Computed values

We ran GGA-PBE on Pb₃SSe₂ (P-3m1) and found that its atomic volume is 29 Å^3/atom.
We ran PET-OMat-S (machine-learned potential) on Nb₂Zr₃HfN₆ (P3m1) (-0.5% biaxial strain in the (0001) plane) and found that its atomic volume is 12 Å^3/atom.
We ran MACE-MPA-0 (machine-learned potential) on lithium bismuthate (R-3c) and found that its atomic volume is 12 Å^3/atom.
When MoSSe (P-6m2) (-0.8% uniaxial strain along [1-100]) is calculated with GFN1-xTB (tight binding) (remark: doubtful: it relaxed to a cell whose proportions differ from the given one's by over 8%), the atomic volume is 19 Å^3/atom.
When ZnHg₃S₂Se₂ (I4/mmm) is calculated with GGA-PBE, the atomic volume is 22 Å^3/atom.
We ran GGA-PBEsol on ordered Ta₀.₅Nb₀.₅C (R-3m) (+2.25% biaxial strain in the (0001) plane) and found that its atomic volume is 11 Å^3/atom.
In the lab, WP2 (Cmc21) shows a volume of 14.64 Å³/atom (diffraction). We ran GGA-PBE on WP2 (P63/mmc) and found that its atomic volume is 17 Å^3/atom.
When AlCuCo (Imma) (at 12 GPa) is calculated with GGA-PBEsol, the atomic volume is 11 Å^3/atom.
As measured, GaAs (F-43m) has a volume of 22.59 Å³/atom (diffraction). When SC16 gallium arsenide is calculated with MACE-MPA-0+D3(BJ) (machine-learned potential), the atomic volume is 21 Å^3/atom.
Experiment gives InBr3 (C2/m) a volume of 30.33 Å³/atom (diffraction). When InBr3 (P21/c) is calculated with r2SCAN+D3(BJ), the atomic volume is 34 Å^3/atom.
When WNbTaSi₆ (P2) is calculated with GGA-PBE, the atomic volume is 14 Å^3/atom.
We ran PBE+U on Eu2Pd2In (C2/c) and found that its atomic volume is 26 Å^3/atom.